Compound	Symmetry	System	expt.	Functional	Remark	Result
orthorhombic Ta2NbGe6	C222	titanium replacing tantalum, 1/8 substitution	-	PBE	-	lattice constant a 5.002 Å; lattice constant b 8.659 Å; lattice constant c 6.811 Å; mean distance from the doped site to its 10 nearest neighbours 2.795 Å; change in volume per atom -0.185 %
trigonal Cu3Sn2Bi	P-3m1	lead replacing bismuth, 1/6 substitution	-	PBE	-	lattice constant a 4.270 Å; lattice constant c 15.41 Å; mean distance from the doped site to its 6 nearest neighbours 2.816 Å; change in volume per atom -0.081 %
Ga2AlP3	P3m1	-	-	LDA	-	lattice constant a 3.827 Å; lattice constant c 9.372 Å; density 3.622 g/cm³; mean distance to the nearest neighbour 2.340 Å; shortest distance between two atoms 2.335 Å
orthorhombic MnCoPdNi	Pmmm	zinc replacing nickel, 12.5% Zn doping	-	PBE	-	lattice constant a 3.676 Å; lattice constant b 3.713 Å; lattice constant c 3.752 Å; mean distance from the doped site to its 12 nearest neighbours 2.655 Å; change in volume per atom 0.788 %
hexagonal Ge3Si3N8	P-6	sulfur replacing nitrogen (next to 3 Si), 1/16 substitution	-	PBE	-	lattice constant a 8.132 Å; lattice constant c 3.023 Å; mean distance from the doped site to its 3 nearest neighbours 2.151 Å; change in volume per atom 6.412 %
cubic ZnCd3S4	P-43m	-	-	PBE	-	lattice constant a 5.808 Å
rhombohedral antimony triselenide	-	-	Sb2Se3 (R-3m): a = 4.02 Å (film, 15 nm, RHEED)	PBE+D3(BJ)	-	lattice constant a 4.027 Å; lattice constant c 28.03 Å
epsilon-Ag3Sn	Pmmn	-	a = 2.99, c = 4.81 Å (on the paper's own axes), density 9.93 g/cm³ (Cu3Ti type (oP8))	PBEsol	-	lattice constant a 4.786 Å; lattice constant b 5.924 Å; lattice constant c 5.124 Å; density 10.11 g/cm³; mean distance to the nearest neighbour 2.917 Å; shortest distance between two atoms 2.909 Å
CuPt-ordered InAlP2	R3m	Cd substituting for In, 1 in 13	-	PBE	-	lattice constant a 4.038 Å; lattice constant c 19.94 Å; mean distance from the doped site to its 4 nearest neighbours 2.538 Å; change in volume per atom -0.183 %
cubic Cs2YAgF6	Fm-3m	-	-	r2SCAN	-	lattice constant a 9.222 Å; density 4.883 g/cm³; mean distance to the nearest neighbour 2.413 Å; shortest distance between two atoms 2.166 Å
tetragonal Pd5InAs	P4/mmm	gallium replacing arsenic, 1/4 substitution	-	PBE	-	lattice constant a 4.055 Å; lattice constant c 7.071 Å; mean distance from the doped site to its 8 nearest neighbours 2.538 Å; change in volume per atom -0.001 %
alpha-cristobalite silicon dioxide	-	-	a = 4.969, c = 6.925 Å (α-cristobalite), density 2.3 g/cm³ (cristobalite, listed as specific gravity)	PBE	-	lattice constant a 5.075 Å; lattice constant c 7.075 Å; density 2.190 g/cm³; mean distance to the nearest neighbour 1.636 Å; shortest distance between two atoms 1.636 Å
SiGe5N8	Pm	Bi substituting for Ge (site 5 of 5), 1 in 10	-	PBEsol	-	lattice constant a 8.063 Å; lattice constant b 3.103 Å; lattice constant c 8.112 Å; mean distance from the doped site to its 4 nearest neighbours 2.136 Å; change in volume per atom 4.759 %
TiSSe	-	freestanding sheet	-	PBEsol	-	lattice constant a 3.413 Å; height between the outermost atoms 2.971 Å
triclinic Sn3PtS8	P-1	antimony replacing sulfur (site 1 of 4), 1/16 substitution	-	PBE+D3(BJ)	-	lattice constant a 3.657 Å; lattice constant b 6.315 Å; lattice constant c 11.78 Å; mean distance from the doped site to its 3 nearest neighbours 2.926 Å; change in volume per atom 1.245 %
breithauptite (nickel antimonide)	-	-	a = 3.942, c = 5.155 Å (breithauptite, niccolite type, 298 K, X-ray diffraction), density 8.74 g/cm³ (hexagonal, 298 K)	PBE	-	lattice constant a 3.971 Å; lattice constant c 5.163 Å; density 8.501 g/cm³; mean distance to the nearest neighbour 2.606 Å; shortest distance between two atoms 2.581 Å
triclinic PtSn3P2	P1	germanium replacing phosphorus (site 1 of 4), 12.5% Ge doping	-	r2SCAN	-	lattice constant a 5.433 Å; lattice constant b 6.098 Å; lattice constant c 8.907 Å; mean distance from the doped site to its 4 nearest neighbours 2.584 Å; change in volume per atom 0.788 %
cubic Sn7Si	P-43m	carbon replacing silicon, 1/4 substitution	-	PBEsol	-	lattice constant a 6.329 Å; mean distance from the doped site to its 4 nearest neighbours 2.277 Å; change in volume per atom -2.843 %
orthorhombic iron(III) antimonate	F222	-	-	r2SCAN	-	lattice constant a 5.474 Å; lattice constant b 5.476 Å; lattice constant c 9.887 Å
Si3H	-	freestanding sheet	-	LDA	-	lattice constant a 3.812 Å; height between the outermost atoms 10.03 Å
Zn3CdTe4	P-43m	-	-	r2SCAN	-	lattice constant a 6.225 Å; density 5.639 g/cm³; mean distance to the nearest neighbour 2.679 Å; mean distance from Te to its 4 nearest neighbours 2.697 Å
rhombohedral Fe3Cu3Al2	R-3m	cobalt replacing iron (next to 6 Al, 6 Cu and 2 Fe), 8.33% Co doping	-	PBEsol	-	lattice constant a 4.069 Å; lattice constant c 19.72 Å; mean distance from the doped site to its 14 nearest neighbours 2.648 Å; change in volume per atom -0.327 %
Cd2SSe	P4/mmm	Cl substituting for S, 1 in 8	-	PBEsol	-	lattice constant a 3.911 Å; lattice constant c 5.546 Å; mean distance from the doped site to its 6 nearest neighbours 2.894 Å; change in volume per atom 1.087 %
rhombohedral ScBi2FeO6	R3	manganese replacing iron, 1/4 substitution	-	PBEsol	not the ground state	lattice constant a 5.628 Å; lattice constant c 14.06 Å; mean distance from the doped site to its 6 nearest neighbours 2.030 Å; change in volume per atom -0.214 %
gray antimony (Sb)	-	substitutional indium, 1/32 substitution	-	PBE	-	lattice constant a 4.358 Å; lattice constant c 11.55 Å; mean distance from the doped site to its 3 nearest neighbours 2.975 Å; change in volume per atom -0.862 %
roquesite (copper indium sulfide)	-	nickel replacing copper, 1/8 substitution	-	PBE	-	lattice constant a 5.568 Å; lattice constant c 11.19 Å; mean distance from the doped site to its 4 nearest neighbours 2.256 Å; change in volume per atom -0.386 %
Y3Sc2InN6	P3m1	Sr substituting for Y (site 3 of 3), 1 in 9	-	r2SCAN	-	lattice constant a 3.368 Å; lattice constant c 16.33 Å; mean distance from the doped site to its 6 nearest neighbours 2.529 Å; change in volume per atom 1.238 %
VNbS4	P-6m2	-	-	PBE+D3(BJ)	-	lattice constant a 3.228 Å; lattice constant c 11.32 Å
Ga3Al4PAs6	Cm	-	-	PBE	-	lattice constant a 13.38 Å; lattice constant b 4.036 Å; lattice constant c 12.10 Å; density 4.077 g/cm³; mean distance to the nearest neighbour 2.455 Å; β of the conventional cell 95.74 °
tetragonal CoCuAl2	P4/mmm	-	-	PBEsol	-	lattice constant a 2.843 Å; lattice constant c 5.958 Å
B6As	R-3m	-	a = 6.142, c = 11.892 Å (rhombohedral, hexagonal axes)	PBE	-	lattice constant a 6.154 Å; lattice constant c 11.91 Å
trigonal Cd2Hg2SeTe3	P3m1	arsenic replacing selenium, 1/4 substitution	-	PBEsol	-	lattice constant a 4.505 Å; lattice constant c 14.86 Å; mean distance from the doped site to its 4 nearest neighbours 2.583 Å; change in volume per atom -0.498 %